First-principles data

LiBF4 in I-42m / DFT-r2SCAN / average volume per atom 10.3 Å³/atom [observed: LiBF4 (P3121): volume = 12.67 Å³/atom (200 K, diffraction)]
TlFeOF2 in Imma / r2SCAN+U / average volume per atom 13.6 Å³/atom